We ran r²SCAN+rVV10 on NaAg2SI (space group #42) and found that its density is 5.52 g/cm³, its energy above competing phases is 59 meV/atom and its cohesive energy is 2.99 eV/atom.

We ran r2SCAN meta-GGA on sodium molybdenum oxide (Na4Mo5O16) (space group #139) and found that its computed band gap is 0.0 eV.

We ran r2SCAN meta-GGA on platinum tin oxide (PtSn2O6) (space group #58) and found that its net magnetic moment is 0.0 μB per atom.

When bismuth bromide (BiBr3) (space group #167) is calculated with r²SCAN+D4, the computed band gap is 2.1 eV.

When lanthanum gadolinium carbide (LaGdC4) (space group #65) is calculated with r2SCAN meta-GGA, the net magnetic moment is 0.0 μB per atom.

When RbMn3O6 (space group Cmcm) is calculated with r2SCAN meta-GGA, the net magnetic moment is 0.0 μB per atom.

When cesium niobium bromide (CsNbBr6) (space group #148) is calculated with DFT (PBE), the net magnetic moment is 0.0 μB per atom.

When zirconium osmium silicide (ZrOsSi) (space group #62) is calculated with r2SCAN meta-GGA, the density is 10.58 g/cm³, the energy above competing phases is 5 meV/atom, the cohesive energy is 7.07 eV/atom and the states at Fermi level is 0.13 per eV per atom.

When IrTeI (space group Pnma) is calculated with r²SCAN+D4, the formation energy is -0.1 eV per atom.

We ran r²SCAN with independent particles and r²SCAN's gap on rock-salt SrTe (space group Fm-3m) (gap: own, wavelength: 450, thickness: 500) and found that its spread of the onset of absorption between polarisations is 0.00 eV, its absorption coefficient at 450 nm is 0.00 per μm, its limiting solar efficiency of a film 500 nm thick is 4.0 % and its electronic permittivity by independent particles is 5.60.

We ran HSE06 hybrid DFT on sodium scandium titanium sulfide (Na3ScTiS5) (space group #8) and found that its computed least direct gap is 1.58 eV.

When RbClO4 (space group #62) is calculated with r²SCAN+rVV10, the density is 3.22 g/cm³, the energy above competing phases is 0 meV/atom and the cohesive energy is 3.06 eV/atom. In experiments on it, the density is 3.01 g/cm³.

We ran DFT (PBE) on La2CSe (space group #166) and found that its net magnetic moment is 0.0 μB per atom.

When lanthanum lutetium chloride (La2LuCl9) (space group #176) is calculated with HSE06 hybrid DFT, the computed band gap is 5.6 eV.

When zirconium tantalum beryllium silicide (Zr3Ta2BeSi3) (space group #193) (no spin) is calculated with r2SCAN meta-GGA, the shear modulus is 114 GPa and the Young's modulus is 280 GPa.

We ran r²SCAN+rVV10 on cesium potassium chloride (Cs2KCl3) (space group #63) and found that its net magnetic moment is 0.0 μB per atom.

When La4CuHg3 (space group P4/mmm) is calculated with r2SCAN meta-GGA, the density is 9.00 g/cm³, the energy above competing phases is 17 meV/atom, the cohesive energy is 3.08 eV/atom and the states at Fermi level is 0.89 per eV per atom.

When Sc3GaN (space group Pm-3m) is calculated with DFT (PBE), the net magnetic moment is 0.0 μB per atom.

When strontium copper nickel oxide (Sr2CuNiO4) (space group #123) is calculated with r2SCAN meta-GGA, the density is 5.80 g/cm³, the energy above competing phases is 76 meV/atom and the cohesive energy is 4.89 eV/atom.

When sodium fluoride (NaF2) (space group #71) is calculated with r²SCAN+rVV10, the density is 2.49 g/cm³, the energy above competing phases is 70 meV/atom and the cohesive energy is 2.92 eV/atom.

We ran r2SCAN meta-GGA on lithium chromium nitride (Li2CrN2) (space group #137) and found that its density is 3.31 g/cm³, its energy above competing phases is 199 meV/atom, its cohesive energy is 3.85 eV/atom and its states at Fermi level is 0.16 per eV per atom.

When potassium copper scandium oxide (K2Cu3ScO6) (space group #166) is calculated with r2SCAN meta-GGA, the computed least direct gap is 0.18 eV.

We ran r2SCAN meta-GGA on SrIrSi2As (space group #107) and found that its computed band gap is 0.0 eV.

When In(OH)3 (space group Cc) is calculated with r²SCAN+rVV10, at 0 K, by one route, the spontaneous polarisation is 47.5 μC/cm².

When CsRbBr2 (space group R-3m) is calculated with r²SCAN+rVV10, the formation energy is -2.0 eV per atom.

When CsW2O6 (space group Fd-3m) is calculated with r²SCAN+rVV10, the largest atomic moment is 0.23 μB, the magnetisation is 0.09 T and the size of the spin polarisation at Fermi level is 100 %.

We ran r²SCAN+rVV10 on HgBr2 (space group Pnma) and found that its volume is 32 Å³ per atom. In experiments on HgBr2 (Cmc21), the volume is 32.73 Å³/atom (diffraction).

When NaTcSi2O6 (space group C2/c) is calculated with r2SCAN meta-GGA, the computed band gap is 0.6 eV.

When thallium niobium telluride (Tl3NbTe4) (space group #217) is calculated with HSE06 hybrid DFT, the computed least direct gap is 2.01 eV.

When MnO(OH)2 (space group Cm) is calculated with r²SCAN+U, the formation energy is -1.4 eV per atom.

When calcium copper phosphide (CaCuP) (space group #194) is calculated with HSEsol, the computed least direct gap is 1.45 eV, the density is 4.14 g/cm³ and the energy above competing phases is -144 meV/atom.

We ran DFT (PBE) on the Pa-Ti compound Pa2Ti (space group #166) and found that its formation energy is 0.1 eV per atom.